Calculated properties

When W in Im$\bar{3}$m is calculated with DFT-PBEsol, the volume is 15.7 Å³ per atom. When it is measured, the volume is 15.85 Å³/atom (298 K, diffraction).
We ran DFT-PBE on Al$_{3}$P$_{2}$As in P3m1 and found that its volume is 21.8 Å³ per atom.
We ran MACE-MPA-0 (machine-learned potential) on AlB2-type YB$_{2}$ in P6/mmm and found that its volume is 11.9 Å³ per atom. Experimentally, it has a volume of 11.98 Å³/atom (diffraction).
We ran DFT-PBEsol on NbVN$_{2}$ in P$\bar{6}$m2 and found that its volume is 9.4 Å³ per atom.
We ran optB88-vdW on B2 LuZn in Pm-3m and found that its volume is 20.5 Å³ per atom. Measurements on it find a volume of 21.27 Å³/atom (diffraction).
When NaNCO in R3m (under 2.5 GPa) is calculated with DFT (r2SCAN), the volume is 12.8 Å³ per atom. As measured, NaNCO (R3m) at ambient pressure has a volume of 13.93 Å³/atom (diffraction).
We ran PBE+D3(BJ) on MgGeN2 in R-3m and found that its volume is 9.7 Å³ per atom.
When B2 ScCu is calculated with DFT (LDA), the volume is 15.8 Å³ per atom. Experiment gives it a volume of 17.26 Å³/atom (diffraction).
We ran DFT-PBE on ZnGa$_{2}$ in Fm$\bar{3}$m and found that its volume is 19.0 Å³ per atom.
We ran SCAN on rhombohedral perovskite LaAlO$_{3}$ and found that its volume is 10.8 Å³ per atom. In experiments on LaAlO3 (R-3c), the volume is 11.05 Å³/atom (diffraction).
When ordered Cs$_{0.5}$Rb$_{0.5}$H in P4/mmm is calculated with PET-OMAD-S (machine-learned potential), the volume is 28.5 Å³ per atom.
We ran DFT-PBEsol on Ti2AlN in P63/mmc and found that its volume is 12.9 Å³ per atom.
We ran DFT-PBEsol on γ-TiAl in P4/mmm (under 6 GPa) and found that its volume is 15.1 Å³ per atom.
When wurtzite ZnO in P63mc (+1% uniaxial strain along [0001]) is calculated with DFT-PBEsol, the volume is 11.9 Å³ per atom. As measured, unstrained ZnO (P63mc) has a volume of 11.90 Å³/atom (293 K, diffraction).
When zinc-blende BeSe in F$\bar{4}$3m (+2.4% uniaxial strain parallel to [110]) is calculated with SCAN, the volume is 17.4 Å³ per atom.
When Al2PAs in P-4m2 (+1% biaxial strain in the (001) plane) is calculated with DFT (r2SCAN), the volume is 21.9 Å³ per atom.
When ordered Sc$_{0.5}$Ga$_{0.5}$N in R$\bar{3}$m is calculated with PET-OMAD-S (machine-learned potential), the volume is 10.3 Å³ per atom.
When rutile-type OsO$_{2}$ is calculated with PET-OMAD-S (machine-learned potential), the volume is 10.5 Å³ per atom. As measured, OsO2 (P42/mnm) has a volume of 10.75 Å³/atom (diffraction).
We ran DFT (r2SCAN) on VMo$_{3}$N$_{4}$ in P$\bar{6}$m2 and found that its volume is 9.7 Å³ per atom.
We ran DFT-PBEsol on wurtzite GeC in P63mc (-1% biaxial strain in the (0001) plane) and found that its volume is 11.8 Å³ per atom.
When body-centered cubic Ta is calculated with DFT (r2SCAN), the volume is 18.0 Å³ per atom. In experiments on it, the volume is 18.06 Å³/atom (diffraction).
When BaAgBi in P63/mmc is calculated with DFT-PBEsol, the volume is 31.9 Å³ per atom. In experiments on BaAgBi (P63/mmc), the volume is 32.39 Å³/atom (diffraction).
We ran DFT (LDA) on AgAl3 in P-6m2 and found that its volume is 15.9 Å³ per atom.
We ran DFT (LDA) on NaYS$_{2}$ in R$\bar{3}$m and found that its volume is 21.2 Å³ per atom. Experiment gives it a volume of 22.49 Å³/atom (302 K, diffraction).